Computed values

Crystal  Symmetry  System  Theory  Remark  Result  observed
rhombohedral niobium(IV) sulfide  R-3m, rhombohedral  2D form, 2 monolayers  LDA  -  calculated Eg 0.00 eV  bulk NbS2 (P63/mmc): band gap 0 eV (a metal, no gap)
tetragonal Ni4Ru  I4/m, tetragonal  neutral C(i) defect, 30-atom host supercell  optB88-vdW  doubtful: the average over energy may be far from the value at the Fermi level itself, and can even change the other way  D(E) averaged from about 0.4 eV below to about 0.4 eV above EF 1.497 states/eV per atom  -
triclinic As14In2Te19  P1, triclinic  intermediate pair configuration  r²SCAN+D3(BJ)  doubtful: it includes the strain energy of another functional's geometry  defect–defect interaction energy (negative if attractive) -0.095 eV  -
TaAu5  Amm2  (010) surface, 4.2 Å film  HSE06  -  D(E) averaged from about 0.2 eV below to about 0.2 eV above EF 0.361 states/eV per atom  -
tetragonal Ga2Ni2Ba  I4/mmm, tetragonal  -  HSE06  -  D(E) averaged from about 0.4 eV below to about 0.4 eV above EF 0.513 states/eV per atom  -
monoclinic In3Zn2La2  P21/m, monoclinic  -  vdW-DF2  -  D(E) averaged from about 0.4 eV below to about 0.4 eV above EF 0.534 states/eV per atom  -
orthorhombic Ti3Se(010) surface  Cmcm, orthorhombic  4.7 Å slab  r²SCAN  -  electron work function 3.77 eV  -
Sn2SSe2Te  Imm2  Sb substituting for Sn (next to 1 S, 3 Se and 2 Te), 1 in 12  PBEsol  -  D(E) averaged from about 0.4 eV below to about 0.4 eV above EF 0.219 states/eV per atom  -
tetragonal NiFe3Mn  I4mm, tetragonal  -  PET-OMat-S (machine-learned potential)  -  atomic volume 11.4 Å³ per atom  -
hexagonal Ga3Pd2RhMg3  P-62m, hexagonal  In(Mg) defect, 1 out of 9  PBEsol  -  D(E) averaged from about 0.4 eV below to about 0.4 eV above EF 0.404 states/eV per atom  -
orthorhombic Al2GaAs3(100) surface  Pmn21, orthorhombic  6.0 Å slab  TASK  -  VBM depth below vacuum 5.56 eV  -
hexagonal Pt3V(0001) surface  P63/mmc, hexagonal  6.7 Å slab  r²SCAN  -  surface energy 1.79 J m-2  -
monoclinic Al5Cu2Ag2Ni  Cm, monoclinic  -  r²SCAN  -  ΔEf -0.20 eV/atom  -
orthorhombic CaCsAt3  Cmcm, orthorhombic  I(At) defect (4-fold site), doped with 5.56% iodine  r²SCAN  -  calculated largest spacing between adjacent energy levels near the Fermi level 3.396 eV; calculated energy separation between the highest filled and lowest empty states 3.396 eV  -
Al4Zr2C5  R-3m  Hg substituting for Al (site 1 of 2), 8.33% Hg  BEEF-vdW  -  D(E) averaged from about 0.4 eV below to about 0.4 eV above EF 0.223 states/eV per atom  -
monoclinic Sn5SrTe6  C2/m, monoclinic  Al(Sn) defect (site 3 of 3), 1 out of 15  HSE06  doubtful: it includes the strain energy of another functional's geometry  substitution energy E_sub 0.59 eV  -
HfTaAg  P4/nmm  -  PBEsol  -  D(E) averaged from about 0.4 eV below to about 0.4 eV above EF 0.794 states/eV per atom  -
rhombohedral Nb3ZrC3  R3m, rhombohedral  -  HSE06  -  D(E) averaged from about 0.4 eV below to about 0.4 eV above EF 0.451 states/eV per atom  -
SrCu  R-3m  (11-20) surface, 8.5 Å film  r²SCAN+SOC  doubtful: it includes the strain energy of another functional's geometry  surface energy 0.65 J m-2  -
L12 Pt3Ti  -  Au(Ti) defect, doped with 25% gold  HSE06  -  D(E) averaged from about 0.4 eV below to about 0.4 eV above EF 0.477 states/eV per atom  -
trigonal ZrSi3S8  P-3m1, trigonal  -  rVV10  -  bulk modulus K 42 GPa  -
tetragonal MgPb5TeSe3S2  I4mm, tetragonal  -  r²SCAN  -  ΔEf -0.72 eV/atom  -
hexagonal CuPt2(0001) surface  P63/mmc, hexagonal  6.6 Å slab  HSE06  -  calculated Eg 0.00 eV  -
rhombohedral diindium trisulfide  R-3c, rhombohedral  Pt(In) defect, 1 out of 12  vdW-DF2  doubtful: it includes the strain energy of another functional's geometry  substitution energy E_sub 1.28 eV  -
rhombohedral Zn3Hg2Se2Te3(11-20) surface  R3m, rhombohedral  4.3 Å slab  r²SCAN  -  calculated minimum vertical band gap 1.999 eV  -
tetragonal TaCrC2(110) surface  P4/mmm, tetragonal  4.3 Å slab  HSE06  doubtful: it includes the strain energy of another functional's geometry  surface energy 2.07 J m-2  -
orthorhombic Al6Mn  -  Mo(Mn) defect, 1 out of 4  HISS  -  D(E) averaged from about 0.4 eV below to about 0.4 eV above EF 0.201 states/eV per atom  -
cubic AlOsMoLi  F-43m, cubic  -  PBEsol  -  Poisson's ratio (Voigt–Reuss–Hill average) 0.286; polycrystalline longitudinal sound velocity 5.855 km s⁻¹; isotropic aggregate VS 3.206 km s⁻¹; Debye temperature derived from elastic moduli 445.9 K  -
monoclinic Zn2Sn2PBi3  C2, monoclinic  -  HSE06  doubtful: it includes the strain energy of another functional's geometry  ΔEf -0.01 eV/atom  -
orthorhombic InMgLiO3(010) surface  Imm2, orthorhombic  4.3 Å slab  SCAN  -  electron affinity χ 3.03 eV  -
orthorhombic Zr6Hf3N  Cmc21, orthorhombic  F(N) defect, 1 out of 4  r²SCAN  -  cell parameter a 9.731 Å; b-axis length 16.94 Å; length of lattice vector c 5.151 Å; average distance from the dopant site to its 6 nearest neighbors 2.354 Å; volume change per atom 0.237 %  -
hexagonal NiFeGe  -  -  r²SCAN  not the ground state  atomic volume 12.1 Å³ per atom  -